BaVO3 (P1) was studied in r²SCAN+U, where its highest phonon frequency equals 727 cm-1, its highest longitudinal phonon frequency at gamma equals 722 cm-1, its mean phonon frequency equals 318 cm-1, its Debye temperature of the mean phonon frequency equals 610 K, its widest phonon gap equals 11 cm-1 and its zero point energy equals 59.2 meV/atom.

N-type carriers in bromargyrite (AgBr) was studied in HSE06+SOC, where its highest power factor over relaxation time (300 K) equals 1.9 ×10¹⁰ W/(m K² s), its highest power factor over relaxation time (600 K) equals 5.4 ×10¹⁰ W/(m K² s) and its highest power factor over relaxation time (900 K) equals 9.7 ×10¹⁰ W/(m K² s).

Ge3O4 (Pbam) (at 600 K) was studied in r²SCAN, where its cubic forces at classical thermal displacements percent of harmonic equals 21, its four phonon percent of heat carrying phonons scattering equals 8 and its tunnelling percent of conductivity equals 10.

Within r²SCAN+SOC, holes in NbIrSi (Pnma) (remark: The undoped crystal's own electrons and holes change the coefficient by 10 μV/K or more up to 10²¹ per cm³ at 300 K, up to 10²¹ at 600 K and up to 10²¹ at 900 K, and the second set's often at heavier doping and lower temperature too. Those values, of which some even have their sign reversed, hang on the overlap, and on giving electrons and holes the same relaxation time. HSE06 gives these bands no gap) is found to have a Seebeck coefficient at 600 K (doping 1e+18 per cm³) of -2 μV/K, a Seebeck coefficient at 600 K (doping 1e+19 per cm³) of -2 μV/K, a Seebeck coefficient at 600 K (doping 1e+20 per cm³) of -2 μV/K and a Seebeck coefficient at 600 K (doping 1e+21 per cm³) of 1 μV/K.

SrMnB2O6 (R-3, no. 148) was studied in r²SCAN+U, where its vibrational free energy (50 K) equals 99 meV/atom, its vibrational free energy (100 K) equals 98 meV/atom, its vibrational free energy (200 K) equals 91 meV/atom, its vibrational free energy (298 K) equals 79 meV/atom, its vibrational free energy (600 K) equals 11 meV/atom and its vibrational free energy (1000 K) equals -130 meV/atom.

Within r²SCAN, B11 TiAg (P4/nmm) is found to have a mean phonon frequency (Ti) of 223 cm-1 and a mean phonon frequency (Ag) of 108 cm-1.

Within r²SCAN, Cu2TmGe2 (I4/mmm, no. 139) is found to have a resistivity at 300 K (a) of 12 μΩ cm and a resistivity at 300 K (c) of 16 μΩ cm.

AlScY2O6 (P21/c, no. 14) (300 K) was studied in r²SCAN, where its cubic forces at classical thermal displacements percent of harmonic equals 13, its four phonon percent of heat carrying phonons scattering equals 6 and its tunnelling percent of conductivity equals 8.

Within r²SCAN, Nd2Sn2O7 (Fd-3m) (remark: without LO-TO splitting) is found to have a highest zone-center phonon of 708 cm-1. In experiments on it, the highest zone-centre phonon is 720 cm⁻¹ (Raman).

Within r²SCAN, BiCa4PO (I4mm, no. 107) is found to have a rms displacement at 298 K (O, c) of 0.104 Å and a rms displacement at 298 K (O, perpendicular to c) of 0.079 Å.

Ca2SiF8 (C2/m, no. 12) (300 K) was studied in r²SCAN, where its lattice thermal conductivity within one 100 nm grain (a) equals 3.1 W/(m K), its lattice thermal conductivity within one 100 nm grain (b) equals 2.9 W/(m K) and its lattice thermal conductivity within one 100 nm grain (c) equals 4.4 W/(m K).

Ir6Ba7O19 (C2/m, no. 12) was studied in r²SCAN (remark: In frozen waves, with the same functional and other k-points, the mode nearest to the one at 101i cm⁻¹ lies at 73i, so that frequency is doubtful), where its bulk modulus equals 110 GPa.

Mn2Ba3O8 (R-3m, no. 166) was studied in PBEsol+U (remark: without LO-TO splitting), where its highest zone-center phonon equals 821 cm-1.

Within HSE06+SOC, holes in chalcopyrite GaAlAs2 (I-42d) is found to have a Seebeck coefficient at 300 K (doping 1e+18 per cm³) of 461 μV/K, a Seebeck coefficient at 300 K (doping 1e+19 per cm³) of 268 μV/K, a Seebeck coefficient at 300 K (doping 1e+20 per cm³) of 112 μV/K and a Seebeck coefficient at 300 K (doping 1e+21 per cm³) of 44 μV/K.

Within r²SCAN, BaTiN2 (P4/nmm) (at 300 K) is found to have a frequency below which heat is carried in 100 nm grains (50%) of 99 cm-1 and a frequency below which heat is carried in 100 nm grains (90%) of 450 cm-1.

IrAuS2 (R-3m, no. 166) (600 K) was studied in r²SCAN, where its frequency below which heat is carried in 100 nm grains (50%) equals 91 cm-1 and its frequency below which heat is carried in 100 nm grains (90%) equals 157 cm-1.